Computed values

triclinic Cl₅I₇O₆P₂ (P1) by HSE06 → calculated band gap 2.45 eV
TbAuAs2 (Cmce) by r²SCAN → formation energy -0.85 eV per atom
orthorhombic CaNiO₃ (Pnma), ISPIN = 1 by r2SCAN+U → density 4.84 g/cm³
orthorhombic AuBaSn (Pnma) by r²SCAN → volume 28.9 Å³ per atom
orthorhombic Bi₂CaLa₃ (Immm) by r²SCAN → volume 34.4 Å³ per atom
orthorhombic HfO₃Yb (Pnma) by r²SCAN → density 10.45 g/cm³, energy above competing phases -32 meV/atom, cohesive energy 7.00 eV/atom
HfAuAl (P4122) by r²SCAN → formation energy -0.56 eV per atom
spinel cadmium ferrite (Fd-3m) by r²SCAN → formation energy -1.52 eV per atom [expt.: formation enthalpy = -1.5769 eV/atom (298 K)]
rhombohedral CoFe₅O₈ (R-3m) by r²SCAN → density 5.35 g/cm³, energy above competing phases -5 meV/atom, cohesive energy 5.23 eV/atom, states at Fermi level 0.31 per eV per atom
orthorhombic NaHSe (sodium hydrogen selenide) (Ama2) by r²SCAN → density 2.31 g/cm³, cohesive energy 2.68 eV/atom
tetragonal Ir₅Mg₂Pt₅Zn₈ (P4/mmm) by r²SCAN → net magnetic moment 0.00 μB per atom
monoclinic BrLaPt (P2₁/c) by PBE → net magnetic moment 0.00 μB per atom
orthorhombic Fe₄ScSi₂ (Pnnm) by r²SCAN → net magnetic moment 0.00 μB per atom
hexagonal B₂Rh₃Sm (P6/mmm) by r²SCAN → density 10.01 g/cm³, energy above competing phases 7 meV/atom, states at Fermi level 0.38 per eV per atom
Fe2As (Amm2) by r²SCAN → volume 13.4 Å³ per atom [expt.: Fe2As (P4/nmm): volume = 13.10 Å³/atom (diffraction)]
ε-titanium hydride by PBE → shear modulus 24 GPa, Young's modulus 67 GPa